Compound	Space group	Case	Method	Volume [Å³ per atom]	observed
layered lithium cobalt oxide	-	-	r2SCAN meta-GGA	7.9	volume = 8.06 Å³/atom (diffraction)
CCa<sub>2</sub>I<sub>2</sub>N<sub>2</sub>	C2/m	-	r²SCAN+rVV10	25.3	-
Mg<sub>5</sub>Se<sub>4</sub>Te	I-4m2	-	HSEsol	27.2	-
Hf<sub>3</sub>N<sub>4</sub>W	Pm-3m	without spin polarization	r2SCAN meta-GGA	11.2	-
barite-type BaBeF<sub>4</sub>	-	-	r²SCAN+rVV10	13.4	volume = 13.86 Å³/atom (diffraction)
PtAg2	P-3m1	-	r2SCAN meta-GGA	16.3	-
CuGaTi<sub>2</sub>	P4/mmm	-	r2SCAN meta-GGA	14.9	-
HfO<sub>4</sub>Ti	P2<sub>1</sub>2<sub>1</sub>2	-	r2SCAN meta-GGA	11.2	-
B<sub>2</sub>CoFe	P2<sub>1</sub>/m	-	r2SCAN meta-GGA	7.8	-
thortveitite-type Sc2Ge2O7	C2/m	-	r2SCAN meta-GGA	12.5	-
Fe<sub>6</sub>Ga<sub>2</sub>N	P4/mmm	-	r2SCAN meta-GGA	11.6	-
FeNi5P	P4/mmm	-	r2SCAN meta-GGA	11.2	-
H<sub>7</sub>Sr<sub>4</sub>	Pm	-	r2SCAN meta-GGA	16.6	-
PtSiTa	Pnma	-	r2SCAN meta-GGA	15.1	-
HLi<sub>2</sub>O<sub>8</sub>P<sub>2</sub>Sc	P2<sub>1</sub>	-	r2SCAN meta-GGA	10.6	-
zinc-blende AlP	F-43m	-	HSE06 hybrid DFT	20.6	-